First-principles data

PuRb2O2F4 (C2/m) | r2SCAN+U | energy above hull 0.0 meV/atom | density 5.42 g/cm³
AlKRb2F6 (Fm-3m) | r2SCAN shifted to the HSE06 gap | onset of direct absorption at 10 per μm 9.97 eV | direct absorption at 589 nm 0.00 per μm | efficiency of an ideal solar cell 0.5 μm thick by direct absorption 0.0 %
K2PtN3O6Cl3 (P2_1/m) | r2SCAN with spin–orbit coupling | valence spin splitting 0.00 meV | valence spin splitting coefficient α 0.00 eV Å | conduction spin splitting 0.00 meV | conduction spin splitting coefficient α 0.00 eV Å
Ba2TiSe4 (P21/m) | r2SCAN+rVV10 | bulk modulus 31 GPa
V3Rb4F10 (I4/mmm) | HSE | calculated band gap 3.62 eV
HgRb6O2 (P-31m) | r2SCAN+rVV10 | volume 40.9 Å³ per atom
GaCuCOCl4 (P-1) | r2SCAN+rVV10 | volume 22.7 Å³ per atom; vs experiment: volume 24.42 Å³/atom (288 K, diffraction)
CrSc3Rb3Te8 (R-3m) | r2SCAN+rVV10 | formation energy -1.21 eV per atom
C4H7N3O2 (P2_1/c) | r2SCAN+rVV10 | electrons per atom (filled shells, N 2p) 3.9 | band centre from the valence band top (filled shells, N 2p) -5.02 eV
CuAgO2 (C2/m) | r²SCAN | bulk modulus 65 GPa; vs experiment: bulk modulus 118.2 GPa (high-pressure X-ray powder diffraction to 36 GPa)
La5Sn3Se (P63/mcm) | r²SCAN | net spin moment (with spin-orbit coupling) 0.99 μB per formula unit
Mg3BN3 (P4/mmm) | r²SCAN | mean Bader basin volume (Mg) 5.1 Å³ | mean Bader basin volume (B) 3.0 Å³ | mean Bader basin volume (N) 18.8 Å³